byströmite (MgSb₂O₆) by HSE06 hybrid DFT → volume 11 Å³/atom [observed: volume = 10.97 Å³/atom (diffraction)]
AlMoO₃ (P6₃/mmc), temperature: 300, grain: 20 by Boltzmann equation in PET-OMat, on a structure that the potential relaxed and DFT didn't (remark: without scattering by spins) → lattice thermal conductivity along b at 300 K by the Boltzmann equation in a learned potential 63.86 W/(m K), lattice thermal conductivity along c at 300 K by the Boltzmann equation in a learned potential 38.76 W/(m K), mean lattice thermal conductivity in grains of 20 nm at 300 K by the Boltzmann equation in a learned potential 12.63 W/(m K)
LiMoO₂ (P-1) by AMSET without the carriers' screening of phonons (r2SCAN's bands fitted to HSE06's, with spin-orbit coupling) → share of polar phonons in the pure crystal's scattering of electrons at 900 K 95 %, ratio of the best axis's peak power factor with electrons at 900 K by AMSET to the worst axis's at that doping 107.5, peak power factor with electrons at 900 K by AMSET along the best axis 32.3 μW/(cm K²), mobility with 10¹⁹ electrons per cm³ at 900 K by AMSET 2 cm²/(V s)
ZnGaGeN3 (P21) by HSE06 hybrid DFT → calculated least direct gap 3.16 eV, calculated band gap with spin-orbit coupling 3.16 eV, density 6.08 g/cm³, energy above competing phases 5 meV/atom [observed: ZnGaGeN3 (alloy, P63mc): band gap = 3.03 eV (diffuse reflectance)]